Calculated properties

formula; symmetry; case; functional; remark; result; observed
Hf₃Nb₅C₂N₆; No. 38; -; DFT (r2SCAN); doubtful: the cell and its end members may not have kept one structure; mixing enthalpy with respect to Amm2 Hf₃Nb₅N₈ and Amm2 Hf₃Nb₅C₈ -22.13 meV atom⁻¹; -
CdI2-type TiTe₂; -; Bi substituting for Te, doped with 5.56% bismuth and biaxially strained by -1.6% in the (0001) plane; rev-vdW-DF2; -; "cell parameter a 3.693 angstrom; lattice parameter c 6.604 angstrom; average of the 3 shortest interatomic distances from the doping site 2.915 angstrom; relative variation of the volume per atom 0.193 %"; -
rutile TiO2; P42/mnm; neutral Li interstitial, 24-atom cell; DFT (PBEsol); -; "calculated largest gap near EF 2.080 eV; calculated energy gap between occupied and unoccupied states 0.000 eV"; undoped TiO2 (rutile, P42/mnm): band gap 3.0 eV (bulk)
Tl₄Al₄P₄SbAs₃; No. 156; -; PET-MAD-S 1.6 (machine-learned potential); -; cell volume per atom 25.9 Å³ per atom; -
lanthanum iridium germanide (LaIr₃Ge₂); No. 191; Lu substituting for La, 1 of 6 replaced; DFT (PBE); -; density of states within about 0.4 eV of the Fermi energy 0.335 states/eV per atom; -
ScSbSTe2; R3m; -; optB88-vdW; -; formation energy per atom -0.89 eV atom⁻¹; -
C; -; substitutional As dopant in a sheet, 1 of 54 replaced; r²SCAN+D3(BJ); -; WF 4.33 eV; -
NaAsF₆; No. 225; (001) facet, 8.1-Å-thick slab; PBEsol+D3; -; calculated minimum direct band gap 4.765 eV; -
TaGeSi; No. 43; (010) facet, 8.7-Å-thick slab; DFT (PBE); doubtful: it includes the strain energy of another functional's geometry; surface energy γ 1.79 J/m^2; -
wurtzite AlAs; No. 186; (11-20) facet, 12.0-Å-thick slab; DFT (PBE); -; ionization energy 5.32 eV; AlAs (F-43m): ionisation energy 6 eV
tungsten aluminum nitride (WAlN₂); No. 156; -; DFT (PBEsol); -; "cell parameter a 2.972 angstrom; lattice parameter c 5.770 angstrom"; -
Al₂CTe; No. 160; -; DFT (PBE); -; compression modulus 60 GPa; -
hafnium titanium nitride (Hf₄TiN₅); No. 166; -; DFT (PBE); -; "cell parameter a 3.179 angstrom; lattice parameter c 38.67 angstrom"; -
AlGa3As4; Pm-3m; neutral Al-on-Ga antisite, 32-atom cell, from the pure elements; PET-OMat-S (machine-learned potential); -; formation energy E_f -0.36 eV; -
rock-salt HfC; Fm-3m; -; revPBE; -; density of states within about 0.4 eV of the Fermi energy 0.139 states/eV per atom; -
Hf₃ZrS₅Se₃; No. 8; neutral Zr on the Hf site (next to 5 S and 1 Se), 24-atom host supercell, chemical potentials taken from the elemental phases; r²SCAN+D3(BJ)-ATM; doubtful: it includes the strain energy of another functional's geometry; formation energy E_f 0.01 eV; -
GeSe₂; No. 122; (110) facet, 10.7-Å-thick slab; DFT-LDA; -; electron affinity (EA) 4.96 eV; -
3R-WS₂; -; 2D form, 1 monolayer; HSE06@PBE; -; calculated band gap Eg 2.42 eV; WS2 (R3m): band gap 2.38 eV (nanostructure, 1 layer, 295 K, scanning tunnelling spectroscopy)
potassium molybdenum oxide (K₂MoO₄); No. 2; Sr substituting for K (site 2 of 2), 1 of 8 replaced; DFT (r2SCAN); -; "cell parameter a 6.119 angstrom; lattice constant b 6.990 angstrom; lattice parameter c 7.371 angstrom; average of the 6 shortest interatomic distances from the doping site 2.574 angstrom; relative variation of the volume per atom -0.895 %"; -
Mg₄SnSiO₈; No. 216; Cd substituting for Mg, 1 of 8 replaced; DFT (r2SCAN); doubtful; energy of substitution 4.31 eV; -
lithium copper oxide (Li₃Cu₂O₄); No. 12; Ni substituting for Cu, x_Ni = 16.7%; DFT (PBE); -; "density of states within about 0.4 eV of the Fermi energy 0.456 states/eV per atom; largest on-site spin moment 0.299 μ_B"; -
SnO2; P3121; (0001) surface, 6.3 Å film; HSE06+D3(BJ); -; ionization energy 9.06 eV; SnO2 (rutile, P42/mnm): ionisation energy 8.5 eV
InGaO3; R-3; (0001) surface, 9.3 Å film; HSE06@PBE; -; calculated minimum direct band gap 3.591 eV; bulk InGaO3 (β-Ga2O3 type, C2/m): band gap 3.3 eV (approximate)
Hf2InC MAX phase; P63/mmc; (10-10) surface, 11.5 Å film; DFT (PBE); -; surface energy γ 2.34 J/m^2; -